AM05 run on intermetallic Zr2AgAl [I4/mmm] finished: N(E) within ~0.2 eV of EF = 0.925 states/eV per atom, mean magnitude of the group velocity on the Fermi surface = 4.219 10⁵ m/s
SG4 run on GeSi6C [P3m1], +1.5% biaxial strain in the (0001) plane finished: N(E) within ~0.2 eV of EF = 0.111 states/eV per atom, strain energy Es = 5.014 meV per atom, mean biaxial stress (tension positive) = 2.974 GPa
SCAN+rVV10 run on intermetallic Nb8Ir [I4/mmm] finished: N(E) within ~0.2 eV of EF = 0.817 states/eV per atom
LDA run on intermetallic PtZn3 [I4/mmm] finished: N(E) within ~0.2 eV of EF = 0.214 states/eV per atom, mean magnitude of the group velocity on the Fermi surface = 9.983 10⁵ m/s, orientationally averaged unscreened plasma frequency = 6.884 eV, Drude ħω_p (ab-plane component) = 7.502 eV, bare c-axis plasma frequency ωp,c = 5.444 eV, direction-averaged ρλ = 11.10 10⁻¹⁶ Ω m²
HSE run on Rb2WOCl5 [I4mm], +1.5% uniaxial strain along [001] finished: N(E) within ~0.2 eV of EF = 0.423 states/eV per atom
LDA+SOC run on intermetallic BaSrAg2Ga2 [P-3m1] finished: N(E) within ~0.2 eV of EF = 0.880 states/eV per atom
HSE12s run on intermetallic TiNiAg [I4mm] finished: N(E) within ~0.2 eV of EF = 0.280 states/eV per atom, mean magnitude of the group velocity on the Fermi surface = 5.540 10⁵ m/s
HISS run on intermetallic TaPd [P4/nmm], -3% biaxial strain in the (001) plane finished: N(E) within ~0.2 eV of EF = 0.314 states/eV per atom, strain energy Es = 31.08 meV per atom, mean biaxial stress (tension positive) = -9.900 GPa
r2SCAN-L run on intermetallic Pd3CuIn2 [P4/mmm] finished: N(E) within ~0.2 eV of EF = 0.391 states/eV per atom
r²SCAN run on hexagonal iron germanide [P6/mmm] finished: N(E) within ~0.2 eV of EF = 0.522 states/eV per atom, electron spin polarization in an energy window around EF = 2.56 %, maximum local spin moment = 2.376 Bohr magnetons; vs experiment: ordered moment 1.5 μB (B35-type hexagonal kagome (CoSn type), single crystal, for Fe, neutron scattering)
HSE run on SnHg3Se2Te2 [Fmm2] finished: N(E) within ~0.2 eV of EF = 0.259 states/eV per atom
r²SCAN run on MgPt6Sn [P4/mmm], on the lattice of MgPt6Al finished: N(E) within ~0.2 eV of EF = 0.618 states/eV per atom
r2SCAN+SOC run on SnAg4In3 [P-6m2] (remark: doubtful) finished: N(E) within ~0.2 eV of EF = 0.422 states/eV per atom
r2SCAN-L run on scandium zirconium nitride (ScZrN) [P-6m2] finished: N(E) within ~0.2 eV of EF = 0.372 states/eV per atom
vdW-DF3-opt1 run on titanium zirconium tin antimonide (TiZrSn2Sb2) [P4mm] finished: N(E) within ~0.2 eV of EF = 0.498 states/eV per atom
TM run on tantalum niobium carbide (Ta4Nb2C3) [P31m] finished: N(E) within ~0.2 eV of EF = 0.265 states/eV per atom
HSE run on magnesium yttrium copper silicide (MgYCu2Si2) [P-3m1] finished: N(E) within ~0.2 eV of EF = 0.300 states/eV per atom
r²SCAN run on 1T-silicon ditelluride, +2.4% biaxial strain in the (0001) plane finished: N(E) within ~0.2 eV of EF = 0.458 states/eV per atom, mean magnitude of the group velocity on the Fermi surface = 3.845 10⁵ m/s
LDA run on intermetallic VNi [Pm-3m] finished: N(E) within ~0.2 eV of EF = 1.928 states/eV per atom, mean magnitude of the group velocity on the Fermi surface = 2.518 10⁵ m/s, maximum local spin moment = 0.000 Bohr magnetons
MS2 run on intermetallic LaNiBi2 [P4/nmm], on the lattice of LaPdBi2 finished: N(E) within ~0.2 eV of EF = 0.684 states/eV per atom
r²SCAN run on tricopper silicide (Cu3Si) [P6_3/mmc] finished: N(E) within ~0.2 eV of EF = 0.250 states/eV per atom, E − E(I4/mmm) = -11.66 meV per atom
HSE run on GeNi3Si2 [P4mm], on the lattice of PtNi3Si2 finished: N(E) within ~0.2 eV of EF = 0.303 states/eV per atom
LDA run on zinc yttrium nitride (ZnY3N) [Pm-3m], on the lattice of MgY3N finished: N(E) within ~0.2 eV of EF = 0.903 states/eV per atom
r2SCAN+SOC run on intermetallic Nb5Hf [C2/m], -1.5% uniaxial strain along [100], other dimensions held finished: N(E) within ~0.2 eV of EF = 1.394 states/eV per atom